At the r²SCAN+D3(BJ) level, hexagonal NbS₂ (niobium disulfide) (P6₃mc) shows a V/N of 19.5 A^3/atom.
At the r²SCAN+D3(BJ) level, SiGeS2Se2 (C2/m) (1 + 1 superlattice) shows a V/N of 26.8 A^3/atom.
According to PET-MAD-S 1.6 (machine-learned potential), tetragonal TaPd (P4/nmm) has a V/N of 16.4 A^3/atom.
According to r2SCAN meta-GGA, hexagonal Eu₂Zn₂SiGe (P6̄m2) (superlattice with 1/1 periodicity) has a V/N of 22.2 A^3/atom.
According to PET-OMAD-S (machine-learned potential), Ba2Zn (I4/mmm) has a V/N of 40.2 A^3/atom.
At the r²SCAN+D3(BJ) level, rhombohedral In₂AlGaSe₆ (R3m) (superlattice with 1/1 periodicity) shows a V/N of 25.4 A^3/atom.
According to mBEEF, TaMoRu2Si2 (Pmm2) (1 + 1 superlattice) has a V/N of 14.0 A^3/atom.
At the PET-OMAD-S (machine-learned potential) level, orthorhombic In₂Au₄BiSb (Amm2) (superlattice with 1/1 periodicity) shows a V/N of 21.7 A^3/atom.
At the DFT (PBEsol) level, hexagonal RbGaAsH (P6₃mc) shows a V/N of 22.8 A^3/atom.
At the DFT (PBEsol) level, cubic Ti₃Sn (Pm3̄m) shows a V/N of 17.4 A^3/atom.
According to DFT (PBEsol), tetragonal MnVFeSi (I4̄m2) (superlattice with 3/3 periodicity) (remark: doubtful) has a V/N of 11.4 A^3/atom.
At the HSE06 hybrid DFT level, monoclinic YLuNb₂O₈ (C2) (superlattice with 1/1 periodicity) shows a V/N of 12.1 A^3/atom.
According to PET-MAD-S 1.6 (machine-learned potential), orthorhombic Al₂Se₃ (aluminum selenide) (Imm2) has a V/N of 25.3 A^3/atom. As measured, Al2Se3 (Cc) has a volume of 24.63 Å³/atom (diffraction).
According to r2SCAN meta-GGA, orthorhombic Li₂MnBr₂Cl₂ (Cmmm) (superlattice with 1/1 periodicity) has a V/N of 22.0 A^3/atom.
At the PET-OMAD-S (machine-learned potential) level, rhombohedral PtAu₃ (R3̄m) shows a V/N of 16.4 A^3/atom.
According to r2SCAN meta-GGA, monoclinic Ta₂Pd₅Ir₅ (P2/m) (superlattice with 1/1 periodicity) has a V/N of 14.9 A^3/atom.
According to r2SCAN meta-GGA, rhombohedral NbIn (R3̄m) has a V/N of 20.9 A^3/atom.
According to HSE06 hybrid DFT, MoSi2-type Au₂Al has a V/N of 16.4 A^3/atom.
At the SevenNet-0 (machine-learned potential) level, Nb2V2CrMoAl2 (Pm) (1 + 1 superlattice) shows a V/N of 15.2 A^3/atom.
At the r2SCAN meta-GGA level, YGaGe2 (P4/mmm) shows a V/N of 19.6 A^3/atom.
At the r2SCAN meta-GGA level, monoclinic MoNi₃Cu₂Pd₂ (Pm) (superlattice with 2/2 periodicity) shows a V/N of 12.5 A^3/atom.
At the MACE-MPA-0 (machine-learned potential) level, Cs3RbSn4Bi2Sb2 (Cm) (1 + 1 superlattice) shows a V/N of 42.0 A^3/atom.
At the HSE06 hybrid DFT level, HfZrCS (P-6m2) shows a V/N of 15.0 A^3/atom.
At the AM05 level, tetragonal ZrSnSi₂O₈ (I4̄) (superlattice with 1/1 periodicity) shows a V/N of 9.9 A^3/atom.